When WSiC2 (space group P-4m2) is calculated with PET-MAD-S 1.6 (machine-learned potential), the elastic stiffness constant C44 is 59.39 GPa, the isotropic Poisson ratio (VRH) is 0.350, the v_L (polycrystal) is 6.182 km s⁻¹, the speed of sound (shear waves, polycrystal) is 2.972 km s⁻¹ and the Debye temperature Θ_D from the average sound velocity is 439.5 K.
When a two-dimensional (2D) nanosheet of InSe is calculated with PBEsol, the IP is 6.00 eV.
When Ni8GeSi7 (space group Cm) (-1% biaxial strain in the (001) plane) is calculated with LDA, the density of states within about 0.4 eV of the Fermi energy is 0.275 states/eV per atom.
When Ag2Al3 (space group P-3m1) (-4.5% uniaxial strain along [0001]) is calculated with r2SCAN, the ⟨ε_⊥⟩ is 1.008 %.
When 4H-SnS2 (space group P63mc) is calculated with PBE+D3(BJ), the V/N is 22.6 Å3/atom.
We ran PBE on PbCuTe2 (space group P4/mmm) and found that its V/N is 28.7 Å3/atom.
We ran PBEsol on TiNbO4 (space group I-4m2) (+4.5% uniaxial strain along [001], other dimensions held) and found that its density of states within about 0.2 eV of the Fermi energy is 0.620 states/eV per atom, its spin polarisation of the electronic states near the Fermi level is 74.52 %, its largest atomic spin magnetic moment is 0.466 μ_B, its elastic strain energy is 10.73 meV atom⁻¹ and its stress along the uniaxial loading direction (positive for tension) is 6.781 GPa.
We ran HSE06@PBE on ZrSi3O8 (space group Fmm2) and found that its calculated bandgap energy is 6.53 eV.
We ran rVV10 on NbN (space group Fm-3m) (remark: without LO-TO splitting) and found that its highest-frequency Γ mode without LO–TO splitting is 364 1/cm.
We ran MACE-MPA-0 (machine-learned potential) on BeAl (space group P-6m2) and found that its V/N is 12.3 Å3/atom.
When ordered Hf0.5Zr0.5C (space group Cm) is calculated with PBEsol, the density of states within about 0.4 eV of the Fermi energy is 0.150 states/eV per atom.
We ran PBE on Ba2TiTaO6 (space group P4/mmm) (-2% biaxial strain in the (110) plane) and found that its V/N is 13.3 Å3/atom.
We ran PBE0@PBE on Rb2SnO2 (space group P212121) and found that its calculated bandgap energy is 3.78 eV.
We ran PBE on SrTl (space group Pm-3m) (remark: doubtful) and found that its V/N is 35.0 Å3/atom. In experiments on it, the volume is 32.58 Å³/atom (diffraction).
When CsTlCoO2 (space group Cccm) is calculated with PBE+U, the V/N is 20.2 Å3/atom.
We ran r²SCAN+rVV10 on TiSn2S3Se3 (space group P3m1) (+2.4% biaxial strain in the (0001) plane, other dimensions held) and found that its calculated direct gap E_g,dir is 0.601 eV.
We ran PBEsol on SrMgO2 (space group P4/mmm) and found that its V/N is 13.9 Å3/atom.
When Mg2ZnP2 (space group I4/mmm) is calculated with r²SCAN+D3(BJ) (remark: doubtful: the gap is so narrow that the bands may be crossed or inverted), the calculated direct gap E_g,dir is 0.138 eV.
When CaVAsO6 (space group Cm) is calculated with LDA (remark: doubtful), the m_e* is 4.34 m0.
We ran PBEsol on CdHfO2Se (space group P4/mmm) and found that its ρ is 7.572 g/cm3, its average nearest-neighbour interatomic distance is 2.316 Å, its unit-cell edge length a is 3.996 Å, its c-axis lattice parameter is 5.519 Å and its mean Hf-site bond distance (CN = 4) is 1.998 Å.
We ran PBE on Dy5Mn4Co15B6 (space group P6/mmm) and found that its V/N is 12.2 Å3/atom.
When Fe3Co2Ni (space group P4/mmm) is calculated with PBEsol, the V/N is 11.0 Å3/atom.
When VC (space group P63/mmc) (started as wurtzite) is calculated with LDA, the ρ is 5.199 g/cm3, the average nearest-neighbour interatomic distance is 1.963 Å, the unit-cell edge length a is 3.400 Å, the c-axis lattice parameter is 4.016 Å and the minimum nearest-neighbour distance for V is 1.963 Å. In the lab, VC (Fm-3m) shows a density of 5.8 g/cm³ (given as specific gravity).
We ran PET-OMAD-S (machine-learned potential) on Pt6GeSi2 (space group P-6) (at 9 GPa) and found that its V/N is 14.1 Å3/atom.